formula  symmetry  case  experiment  method  remark  result
Ti2MnPt2CuSn2  P-4m2  -  -  PBEsol  -  D$_{calc}$ 11.25 g cm⁻³; mean nearest-neighbor separation 2.762 Å; lattice constant a 4.060 Å; cell parameter along the c axis 7.539 Å; average nearest-neighbor distance at the 8-coordinate Sn site 2.770 Å
MnAs2Se2  P-3m1  -  -  LDA  -  net spin moment 0.4 μB per atom
TiFe$_{3}$PtNi  Amm2, no. 38  -  -  PBEsol  doubtful  average volume per atom 12 Å³/atom
Sc$_{3}$GeN$_{2}$  P6$_{3}$/mmc, no. 194  -  -  PET-MAD-S 1.6 (machine-learned potential)  -  lowest optical phonon frequency at Γ (imaginary shown as negative) 81.67 cm-1
Zr$_{2}$Co$_{2}$Ag  P4/mbm, no. 127  -  -  PET-OMat-S (machine-learned potential)  -  average volume per atom 16 Å³/atom
Pb$_{6}$CdSnSe$_{8}$  P2/m, no. 10  uniaxial [100] strain of -0.5%  -  PBEsol  -  average volume per atom 27 Å³/atom
LaP$_{2}$  Fm$\bar{3}$m, no. 225  -  LaP2 (Cc): volume 22.77 Å³/atom (diffraction)  HSEsol  -  average volume per atom 25 Å³/atom
N  P2$_{1}$, no. 4  under an applied pressure of 3 GPa  N2 (Pa-3): optical gap 8.5 eV (film, 6 K, VUV absorption)  B1WC  -  theoretical VBM–CBM gap 8.2 eV
SnSe  P6$_{3}$/mmc, no. 194  -  -  PBEsol  -  D(E) averaged from about 0.2 eV below to about 0.2 eV above E$_{F}$ 0.206 states/eV per atom; mean carrier speed at the Fermi energy 6.710 10⁵ m/s
ThZrTiO$_{6}$  Cm, no. 8  uniaxial [100] strain of -1.6%  -  r2SCAN  -  direction-averaged hole mass m$_{h}$ (harmonic mean) 1.571 m_e; E$_{strained}$ − E$_{unstrained}$ 1.636 meV/atom; axial stress under uniaxial loading (tensile positive) -2.356 GPa
AgMn$_{2}$GaSe$_{4}$  I$\bar{4}$2m, no. 121  -  -  PET-OMat-S (machine-learned potential)  not the ground state  second-order elastic constant C$_{44}$ 21.49 GPa; Poisson's ratio (Hill) 0.357; longitudinal sound velocity v$_{l}$ (polycrystalline) 3.799 km s⁻¹; transverse elastic wave velocity in the polycrystal 1.789 km s⁻¹; elastic Debye temperature θ$_{D}$ 203.3 K
LiAgCu$_{4}$Ga$_{2}$S$_{8}$  Amm2, no. 38  under an applied pressure of 10 GPa  -  optB88-vdW  -  D(E) averaged from about 0.4 eV below to about 0.4 eV above E$_{F}$ 0.556 states/eV per atom